DFT results

| Compound | Space group | System | Theory | Result | experiment |
|---|---|---|---|---|---|
| B2 HfRu | Pm-3m | - | GGA-PBE | near-Fermi-level density of states (DOS, window half-width ≈ 0.2 eV) 0.215 states/eV per atom; isotropically averaged Drude plasma energy 4.410 eV; direction-averaged ρλ 20.73 10⁻¹⁶ Ω m² | - |
| L21 TiCu₂In | - | - | DFT-LDA | V/N 14.1 Å^3/atom | volume 15.05 Å³/atom (diffraction) |
| In₄P₃As | #215 | - | PET-OMAD-S (machine-learned potential) | V/N 26.1 Å^3/atom | - |
| HfTi₂NbN₄ | #187 | at the lattice parameters of HfZr₂NbN₄ | GGA-PBEsol | ρ(300 K) 69.1 uOhm cm | - |